Calculated properties

* Sn2Ge2Se5S3, sheet: PBE+D3+SOC (remark: doubtful: it includes the strain energy of another functional's geometry) enthalpy of formation -0.20 eV/atom
* magnesium cadmium tin oxide (MgCdSn₂O₆) in R3, rhombohedral: RPBE enthalpy of formation -1.61 eV/atom
* cadmium gallium tin oxide (Cd₃Ga₂SnO₈) in Cm, monoclinic: revTPSS (remark: doubtful: it includes the strain energy of another functional's geometry) enthalpy of formation -1.45 eV/atom
* tantalum bromide (Ta₃Br₈) in P3̄m1, trigonal: PET-MAD-S 1.6 (machine-learned potential) (remark: doubtful: it includes the strain energy of another functional's geometry) enthalpy of formation -1.13 eV/atom
* Ga₁₀AlSbP₁₂ in P1, triclinic: r2SCAN meta-GGA (remark: doubtful: it includes the strain energy of another functional's geometry) enthalpy of formation -0.40 eV/atom
* SrAu2As2 in P4/nmm: DFT (PBEsol) enthalpy of formation -0.52 eV/atom
* Sn2GeSiO8 in C2: DFT (PBEsol) enthalpy of formation -1.79 eV/atom
* MgZn2-type CaLi₂: vdW-DF-cx (remark: doubtful: it includes the strain energy of another functional's geometry) enthalpy of formation -0.03 eV/atom; vs expt.: formation enthalpy -8.701 kJ/mol, or -0.03006 eV/atom (solution calorimetry in liquid Sn)
* RbSbF₆ in R3̄, rhombohedral: DFT (PBEsol) enthalpy of formation -2.57 eV/atom
* In₂Ga₄PSb₄As in Pm, monoclinic: DFT (PBE) enthalpy of formation -0.17 eV/atom
* aluminum gallium sulfide (AlGaS₃) in R3c, rhombohedral: SCAN (remark: doubtful: it includes the strain energy of another functional's geometry) enthalpy of formation -0.95 eV/atom
* SnPS₃ in R3̄, rhombohedral: SCAN (remark: doubtful: it includes the strain energy of another functional's geometry) enthalpy of formation -0.37 eV/atom
* Ta₃NbN₄O₄ in Cm, monoclinic: MACE-MPA-0 (machine-learned potential) enthalpy of formation -1.97 eV/atom
* L10 CoPt in P4/mmm: rVV10 (remark: doubtful: it includes the strain energy of another functional's geometry) enthalpy of formation -0.05 eV/atom
* magnesium tin oxide (Mg₂SnO₄) in Pbam, orthorhombic: DFT (PBE) (remark: doubtful: it includes the strain energy of another functional's geometry) enthalpy of formation -2.03 eV/atom
* intermetallic MnFeNi₂ in I4̄m2, tetragonal: DFT (PBEsol) (remark: doubtful: it includes the strain energy of another functional's geometry) enthalpy of formation 0.06 eV/atom
* SnGeS2Se2 in Pm, sheet, 1 layer: vdW-DF-C09 (remark: doubtful: it includes the strain energy of another functional's geometry) enthalpy of formation -0.26 eV/atom
* RhPtO4 in Cmmm: DFT (PBEsol) (remark: doubtful) enthalpy of formation -0.75 eV/atom
* ordered Ge₀.₅Si₀.₅O₂ in Pmmm, orthorhombic: MS2 (remark: doubtful: it includes the strain energy of another functional's geometry) enthalpy of formation -2.13 eV/atom
* GeSn3Si2N8 in Pm: DFT (PBE) enthalpy of formation -0.18 eV/atom
* TaNbAs2O10 in Pmc21: DFT (PBE) enthalpy of formation -2.00 eV/atom
* tin platinum selenide (SnPtSe₄) in C2/m, monoclinic: rev-vdW-DF2 enthalpy of formation -0.36 eV/atom
* W₃MoSe₅STe₂ in Pm, monoclinic: r2SCAN+D3(BJ) enthalpy of formation -0.54 eV/atom
* In2BrI in C2/m: LAK (remark: doubtful: it includes the strain energy of another functional's geometry) enthalpy of formation -0.84 eV/atom
* MoSeTe in Pm, monoclinic, 2D sheet, 1 layer: PBE+D3(BJ) enthalpy of formation -0.25 eV/atom
* Si7Ge in P-43m: MACE-MPA-0 (machine-learned potential) enthalpy of formation 0.01 eV/atom
* Pt₂Cu₂Te₃S in I4/mmm, tetragonal: DFT (PBEsol) enthalpy of formation -0.04 eV/atom
* Ge3SiO8 in P2/m: rVV10 (remark: doubtful: it includes the strain energy of another functional's geometry) enthalpy of formation -1.95 eV/atom
* molybdenum rhenium sulfide (MoReS₄) in Pmma, orthorhombic, 2D sheet, 1 layer: vdW-DF2 enthalpy of formation -0.66 eV/atom
* TiSn2S3Se3 in P3m1: rev-vdW-DF2 enthalpy of formation -0.67 eV/atom
* titanium selenide (TiSe) in Pnma, orthorhombic: DFT-LDA (remark: doubtful: it includes the strain energy of another functional's geometry) enthalpy of formation -1.25 eV/atom; vs expt.: TiSe (phase not stated): formation enthalpy -222 kJ/mol (298.15 K, provisional value, uncertainty 42 kJ/mol, phase homogeneity range uncertain, calorimetry)
* Al2Ga2Te2SeS, sheet: DFT (PBEsol) enthalpy of formation -0.45 eV/atom